First-principles data

HfNbCS (P-6m2, no. 187), titanium substituting for niobium (Ti_Nb), 1 in 8 by rev-vdW-DF2 (remark: doubtful: it includes the strain energy of another functional's geometry) → substitution energy -0.93 eV
Y2MnS4 (Cmc21, no. 36), neutral sulfur monovacancy (V_S) (site 3 of 4), 28-atom cell by DFT-HSE06 (remark: not the ground state; doubtful: the moment doesn't fit the electron count, so bands are partly filled on this k-mesh) → calculated widest gap near the Fermi level 1.071 eV, calculated gap between filled and empty levels 0.000 eV, net spin moment of the cell 18.5 μB, largest spin moment on one atom 4.494 μB
tungsten digermanide (Pnma, no. 62), (100) surface plane, 12.7 Å film by TM (remark: doubtful: it includes the strain energy of another functional's geometry) → surface energy 2.23 J/m2
TaPd6Bi (P4/mmm, no. 123), neutral palladium monovacancy (V_Pd) (next to 8 Pd and 4 Ta), 32-atom cell by DFT-r2SCAN → mean outward shift of the defect site's first shell of neighbours -0.067 Å, largest shift of a host atom 0.103 Å
In2Al2PSb3 (Pm, no. 6), silicon substituting for antimony (Si_Sb) (site 1 of 3), 1 in 12 by optB86b-vdW (remark: doubtful: it includes the strain energy of another functional's geometry) → substitution energy 0.53 eV
ScZr5Ru4 (P4/mmm), Ta substituting for Zr (site 3 of 3), 1 in 20 by DFT-PBEsol → substitution energy 0.61 eV
VRh2Ga (I4/mmm) by DFT (LDA) (remark: doubtful: it includes the strain energy of another functional's geometry) → formation energy -0.55 eV/atom
Li3CeSb2 (P-3m1), (10-10) surface, 11.8 Å film by DFT-PBEsol → magnetic moment 0.16 μB/atom
uranium trisilicide (Pm-3m, no. 221), (311) surface plane, 12.0 Å film by DFT-r2SCAN → mean distance to the nearest neighbour 2.700 Å, distance between the film's outermost nuclei 10.78 Å, shortest distance between two atoms 2.501 Å
TaMo15 (Pm-3m, no. 221), neutral molybdenum monovacancy (V_Mo) (site 2 of 4), 32-atom cell by DFT-PBEsol → density of states within about 0.4 eV of the Fermi level 0.616 states/eV per atom
Zr2ZnIn (Pmmm, no. 47) by PET-OMAD-S (machine-learned potential) → shear modulus (Hill average) 42.77 GPa, Young's modulus (Hill average) 112.3 GPa, Poisson's ratio (Hill average) 0.312, longitudinal speed of sound in a polycrystal 4.511 km/s, transverse speed of sound in a polycrystal 2.356 km/s, elastic Debye temperature 291.4 K
orthorhombic antimony trisulfide by r2SCAN+rVV10 → lattice constant a 11.47 Å, lattice constant b 3.839 Å, lattice constant c 11.21 Å [experimental value: a = 11.299, b = 3.828, c = 11.214 Å (173 K, diffraction, on the paper's own axes)]
Ge4Sb4S5Te5 (Cm, no. 8), arsenic substituting for sulfur (As_S) (site 3 of 5), 20% As by DFT-HSE06 → calculated gap between filled and empty levels 0.000 eV
Mo3Al8 (C2/m, no. 12), gallium substituting for aluminum (Ga_Al) (site 4 of 4), 1 in 24 by SOGGA11 (remark: doubtful: it includes the strain energy of another functional's geometry) → substitution energy 0.31 eV
titanium monoboride (Cmcm, no. 63), (100) surface plane, 4.9 Å film by DFT-HSE06 → work function 3.93 eV
Cu3AgSn2S4Se2 (P1, no. 1) by PET-OMAD-S (machine-learned potential) → bulk modulus 66 GPa
SrMgCu10 (Pmmm, no. 47), neutral copper monovacancy (V_Cu) (site 4 of 5), 24-atom cell, from the pure elements by DFT-r2SCAN → formation energy 0.64 eV
Zn4As5P3 (P1, no. 1) by mBJ → electron effective mass 0.54 m_e
Zr8CN2 (C2/m, no. 12) by DFT-r2SCAN → shortest distance between two atoms 2.204 Å
V5Cr4Zn (P4/mmm, no. 123), (101) surface plane, 11.4 Å film by HSE12s → work function 3.71 eV
NbAl8 (C2/m, no. 12), close pair by DFT-r2SCAN → density of states within about 0.4 eV of the Fermi level 0.440 states/eV per atom
MnFe4Pt3Ni2 (C2/m, no. 12), copper substituting for nickel (Cu_Ni), 1 in 6 by MACE-MPA-0 (machine-learned potential) → substitution energy 0.30 eV
Cs4MgAs2 (R-3m, no. 166) by DFT-HSE06 → elastic constant C44 3.26 GPa, Poisson's ratio (Hill average) 0.310, longitudinal speed of sound in a polycrystal 2.311 km/s, transverse speed of sound in a polycrystal 1.214 km/s, elastic Debye temperature 110.3 K
niobium pentoxide (P21/m, no. 11) by DFT (LDA) (remark: doubtful) → hole mass (harmonic mean over directions) 2.663 m_e
Sr8Ca (I4/mmm, no. 139) by PET-OMat-S (machine-learned potential) → lowest optical phonon at the zone centre (negative if imaginary) 57.73 cm⁻¹
GeSi5 (Amm2, no. 38), carbon substituting for germanium (C_Ge), 1 in 12 by MS0 → calculated widest gap near the Fermi level 0.985 eV, calculated gap between filled and empty levels 0.985 eV
Ga3AlP2Sb2 (P3m1, no. 156), neutral antimony monovacancy (V_Sb) (next to 3 Al and 1 Ga), 32-atom cell, from the pure elements by PET-OMat-S (machine-learned potential) → formation energy 2.33 eV
ScGeO (P4/nmm, no. 129) by DFT-PBEsol → density of states within about 0.2 eV of the Fermi level 0.194 states/eV per atom
CePd2Al3In5 (Cm, no. 8) by DFT-PBEsol → formation energy -0.36 eV/atom
CrTiZrN3 (I4mm), B substituting for N (next to 4 Cr, 1 Ti and 1 Zr), 1 in 15 by PET-OMat-S (machine-learned potential) → substitution energy 1.52 eV
η-carbide-type Ti4Cu2O by GAM → density of states within about 0.4 eV of the Fermi level 0.940 states/eV per atom, spin polarisation near the Fermi level -4.61 %, largest spin moment on one atom 0.201 μB
In2Te (Cmcm, no. 63), (010) surface plane, 12.9 Å film by DFT-HSE06 (remark: doubtful: it includes the strain energy of another functional's geometry) → surface energy 0.28 J/m2